Task: estimate the PET-OMat-S (machine-learned potential) result for WAl in P-6m2 (remark: without LO-TO splitting).
Answer: highest Γ-point phonon frequency 370 cm-1

Q: What does PET-MAD-S 1.6 (machine-learned potential) give for PbGa in I-4m2?
A: The cell volume per atom is 26.0 Å³/atom.

Q: What does PW91 give for Tl3Al in P-6m2 (external pressure of 1 GPa) (remark: doubtful)?
A: The density of states within about 0.2 eV of the Fermi energy is 0.339 states/eV per atom.

Task: estimate the TPSS result for ordered In0.5Ga0.5Se0.5Te0.5 in Cm.
Answer: calculated electronic band gap 0.00 eV

Task: estimate the LDA result for ordered AsGa0.75Al0.25N2 in P3m1.
Answer: density of states within about 0.4 eV of the Fermi energy 0.243 states/eV per atom

Task: estimate the r²SCAN result for Ag3Cu3Sn2 in P-6m2 (uniaxial strain ∥ [1-100]: -2.4%).
Answer: lattice constant a 5.750 Å, c-axis lattice parameter 4.534 Å, crystal density 9.463 g/cm³, mean nearest-neighbour (NN) spacing 2.794 Å, shortest center-to-vertex distance in the Sn coordination polyhedron 2.831 Å and distance from Sn to its farthest first-shell neighbor 2.946 Å

Task: estimate the LDA result for ordered HfS1.75Se0.25 in P3m1 (-2.25% (0001) biaxial strain).
Answer: electron effective mass m* 0.39 m0

Task: estimate the LDA result for Sn2SiC in Cm (using the Ge2SiC cell parameters) (remark: doubtful).
Answer: density of states within about 0.2 eV of the Fermi energy 0.293 states/eV per atom

Q: What does MACE-MPA-0 (machine-learned potential) give for Hf2ZrSi3N8 in P1?
A: The heat of formation is -1.14 eV per atom.

Q: What does PBEsol0 give for LuScAl2O6 in I-42m?
A: The calculated direct band gap is 5.479 eV.

Q: What does PET-OMat-S (machine-learned potential) give for Ag2Sn3 in P-3m1 (remark: doubtful: it relaxed to a cell whose proportions differ from the given one's by over 8%)?
A: The bulk modulus K is 47 GPa.

Q: What does GGA-PBEsol give for HfCrFe2 in P4/mmm (remark: without LO-TO splitting)?
A: The highest Γ-point phonon frequency is 279 cm-1.

Q: What does GFN1-xTB (tight binding) give for TaWMo2Se8 in P3m1 (+1% (0001) biaxial strain)?
A: The density of states within about 0.4 eV of the Fermi energy is 0.284 states/eV per atom, the strain energy per atom is 2.070 meV/atom and the mean biaxial stress (tension positive) is 1.645 GPa.

Q: What does rev-vdW-DF2 give for Li2Nb4O11 in C2/m (external pressure of 3 GPa) (remark: doubtful)?
A: The electron effective mass m* is 1.22 m0.

Q: What does RPBE give for zinc-blende Sn0.5Ge0.5 (-1.5% (001) biaxial strain)?
A: The cell volume per atom is 30.5 Å³/atom.

Q: What does PET-OMat-S (machine-learned potential) give for In3GaAs3Bi in Amm2?
A: The arithmetic mean of the Voigt and Reuss shear moduli is 19.03 GPa, the Hill Young's modulus E_H is 49.66 GPa, the polycrystalline Poisson's ratio ν (Hill average) is 0.305, the polycrystalline longitudinal sound velocity is 3.438 km s⁻¹, the transverse sound velocity v_t of the polycrystalline aggregate is 1.822 km s⁻¹ and the θ_D from the mean sound velocity is 193.6 K.

Q: What does PBE+D3 give for gallium(III) phosphide ([110] axis strained by +2%, remaining dimensions unchanged) (remark: without LO-TO splitting)?
A: The highest Γ-point phonon frequency is 346 cm-1.
Measurements on unstrained GaP (F-43m) find a highest zone-centre phonon of 364.2 cm⁻¹ (far-infrared ellipsometry).

Q: What does LDA give for ordered Cd0.6Zn0.4S0.6Se0.4 in R3m?
A: The calculated direct band gap is 1.068 eV.

Q: What does LDA give for Co2PtSi6 in P-3m1?
A: The crystal density is 6.631 g/cm³, the mean nearest-neighbour (NN) spacing is 2.281 Å, the lattice constant a is 3.780 Å, the c-axis lattice parameter is 9.743 Å and the Pt-site bond length averaged over the 8 nearest neighbours is 2.481 Å.

Q: What does PET-MAD-S 1.6+D3(BJ) (machine-learned potential) give for BiSb3SeTe5 in Cm?
A: The arithmetic mean of the Voigt and Reuss shear moduli is 18.57 GPa, the Hill Young's modulus E_H is 46.38 GPa and the polycrystalline Poisson's ratio ν (Hill average) is 0.249.

Task: estimate the GGA-PBEsol result for ordered Zr0.5Ti0.5Si2 in F222 (uniaxial strain ∥ [001]: +3%).
Answer: lattice constant a 4.889 Å, cell length b 8.402 Å, c-axis lattice parameter 8.988 Å, crystal density 4.524 g/cm³, mean nearest-neighbour (NN) spacing 2.637 Å and shortest center-to-vertex distance in the Ti coordination polyhedron 2.667 Å

Task: estimate the GGA-PBEsol result for ordered Ti0.5Zr0.5N in P-6m2.
Answer: heat of formation -1.81 eV per atom

Q: What does rVV10 give for a free-standing 2D crystal of TiPbSe2Te2 (remark: doubtful: it includes the strain energy of another functional's geometry)?
A: The heat of formation is -0.32 eV per atom.

Task: estimate the GGA-PBE result for Fe2CoPd5 in P4/mmm.
Answer: max. atomic spin moment m_s 3.085 Bohr magnetons

Q: What does PBE+U give for Ba4Cr2O7 in Cmce?
A: The net magnetic moment μ is 0.00 Bohr magnetons per atom.

Q: What does GGA-PBEsol give for ZnGaAlO4 in Imma (-0.5% biaxial strain in the (001) plane)?
A: The calculated electronic band gap is 3.16 eV.

Task: estimate the PET-OMat-S (machine-learned potential) result for Ti4NiP in P4/mcc (-0.75% (100) biaxial strain).
Answer: cell volume per atom 14.6 Å³/atom

Task: estimate the GGA-PBE result for DyBi2O4Br in P4/mmm.
Answer: cell volume per atom 18.0 Å³/atom
In experiments on it, the volume is 17.17 Å³/atom (diffraction).

Task: estimate the MACE-MPA-0 (machine-learned potential) result for indium in I-43m.
Answer: cell volume per atom 27.8 Å³/atom
Experiment gives In (I4/mmm) a volume of 26.14 Å³/atom (diffraction).

Task: estimate the GGA-PBE result for Mn2IrCu in Pmmm (uniaxial strain ∥ [100]: -2.4%).
Answer: net magnetic moment μ 0.00 Bohr magnetons per atom

Task: estimate the EAM (force field) result for Co3NiCu in R3m (-1.6% uniaxial strain along [0001]).
Answer: strain energy per atom 2.350 meV/atom and σ_uniaxial (tensile > 0) -4.239 GPa

Task: estimate the MACE-MPA-0 (machine-learned potential) result for a free-standing 2D crystal of AuAlSe2 (in-plane strain: +1.5%, biaxial) (remark: doubtful: it relaxed to a cell whose proportions differ from the given one's by over 8%).
Answer: softest optical mode frequency at q = 0 (negative if unstable) 44.87 cm-1